Calculated properties

Crystal  Symmetry  Case  measured  Functional  Bulk modulus [GPa]
LaGa3  Pm-3m  -  -  r2SCAN meta-GGA  64
gray tin (Sn)  -  -  bulk modulus = 42.6 GPa (α (diamond cubic))  MACE-MPA-0 (machine-learned potential)  36
B2 YZn  Pm$\bar{3}$m  -  bulk modulus = 64.2 GPa (single crystal, from single-crystal elastic constants)  SevenNet-0 (machine-learned potential)  61
Ba$_{2}$TiNbO$_{6}$  Fm$\bar{3}$m  -  -  DFT (PBE)  163
ordered Ta$_{0.75}$Nb$_{0.25}$  Fm$\bar{3}$m  -  -  DFT (PBEsol)  204
GaTaC$_{2}$  P6$_{3}$mc  -  -  DFT (PBEsol)  163
Pt  Fm-3m  -  bulk modulus = 278.3 GPa (fcc)  r2SCAN meta-GGA  275
Nb  -  -  bulk modulus = 170.3 GPa (bcc)  DFT (PBEsol)  188
Ti$_{3}$Ta$_{3}$Al$_{2}$C$_{4}$  P3m1  -  -  MACE-MPA-0 (machine-learned potential)  193
BaSrTi$_{2}$O$_{6}$  Fm$\bar{3}$m  -  -  DFT (PBEsol)  182
ordered In$_{0.5}$Ga$_{0.5}$As  P$\bar{4}$m2  on the lattice of InGaSb2  -  PET-OMat-S (machine-learned potential)  15
RhTe  P63/mmc  -  -  PET-OMAD-S (machine-learned potential)  135
Sc$_{4}$In$_{2}$AlN$_{7}$  R3m  -  -  PET-OMat-S (machine-learned potential)  189
bcc Ba  -  -  bulk modulus = 9.61 GPa (298 K)  PET-MAD-S 1.6 (machine-learned potential)  9
Ga$_{4}$TeSe$_{2}$S  P3m1  -  -  PET-OMat-S+D3(BJ) (machine-learned potential)  30
Sc$_{3}$AlO$_{6}$  R3  -  -  SevenNet-l3i5 (machine-learned potential)  178
SnGe$_{6}$Pb  Pm  -  -  MACE-MPA-0 (machine-learned potential)  53
GaAlAsSb  R3m  -  -  PET-OMAD-S (machine-learned potential)  54
Ag$_{2}$BiPS$_{4}$  C2/m  -  -  PET-OMat-S+D3(BJ) (machine-learned potential)  73
Mg$_{2}$CdZnTe$_{4}$  Cm  -  -  PET-OMAD-S (machine-learned potential)  38
B4N3P  P-6m2  -  -  rev-vdW-DF2  108
CaCdZn$_{6}$S$_{8}$  P$\bar{4}$2m  -  -  SevenNet-0 (machine-learned potential)  63
Ti$_{2}$CrCN$_{2}$  P3m1  -  -  MACE-MPA-0 (machine-learned potential)  259
NiPdSi  F$\bar{4}$3m  -  -  PET-OMat-S (machine-learned potential)  158